Computed values

When rock-salt titanium carbide (+1.5% [110] uniaxial strain, lateral dimensions fixed) is calculated with WC, the density of states within about 0.2 eV of the Fermi energy is 0.154 states/eV per atom and the mean magnitude of the group velocity on the Fermi surface is 5.495 10⁵ m/s.
When Hf2GeN (#194) is calculated with r²SCAN, the density of states within about 0.2 eV of the Fermi energy is 0.334 states/eV per atom.
We ran HSE06 on Ta5Sn (Cmmm) and found that its density of states within about 0.2 eV of the Fermi energy is 0.452 states/eV per atom.
When Pd4Cu3 (#146) is calculated with PBEsol, the density of states within about 0.2 eV of the Fermi energy is 0.863 states/eV per atom, the isotropic shear modulus μ (Hill approximation) is 56.10 GPa, the Young's modulus (Voigt–Reuss–Hill average) is 153.0 GPa, the c11 is 283.9 GPa, the c12 is 146.4 GPa and the c13 is 132.2 GPa.
When VSnS2Se2 (P-3m1) is calculated with r2SCAN+D3(BJ), the density of states within about 0.2 eV of the Fermi energy is 0.278 states/eV per atom, the spin polarization near the Fermi level is 84.82 %, the isotropic shear modulus μ (Hill approximation) is 10.91 GPa, the Young's modulus (Voigt–Reuss–Hill average) is 29.76 GPa, the c11 is 87.95 GPa and the c12 is 68.95 GPa.
When V3Cu (Cmmm) is calculated with r²SCAN, the density of states within about 0.2 eV of the Fermi energy is 0.883 states/eV per atom and the mean magnitude of the group velocity on the Fermi surface is 3.413 10⁵ m/s.
We ran MS0 on Ta8In (I4/mmm) (on the lattice of Ta8Al) and found that its density of states within about 0.2 eV of the Fermi energy is 0.911 states/eV per atom.
We ran r²SCAN on gold (+3% (111) biaxial strain) and found that its density of states within about 0.2 eV of the Fermi energy is 0.271 states/eV per atom, its mean magnitude of the group velocity on the Fermi surface is 14.33 10⁵ m/s, its intraband plasma frequency ωp (isotropic average) is 9.084 eV, its ab-plane unscreened plasma frequency is 9.011 eV, its free-carrier plasma energy in the c direction is 9.228 eV and its ρ0λ averaged over transport directions is 8.608 10⁻¹⁶ Ω m². In the lab, unstrained Au (Fm-3m) shows a plasma energy of 9.06 eV (Drude fit to measured dielectric function), a plasma energy of 9.03 eV (by Drude fit to optical constants) and a plasma energy of 9 eV.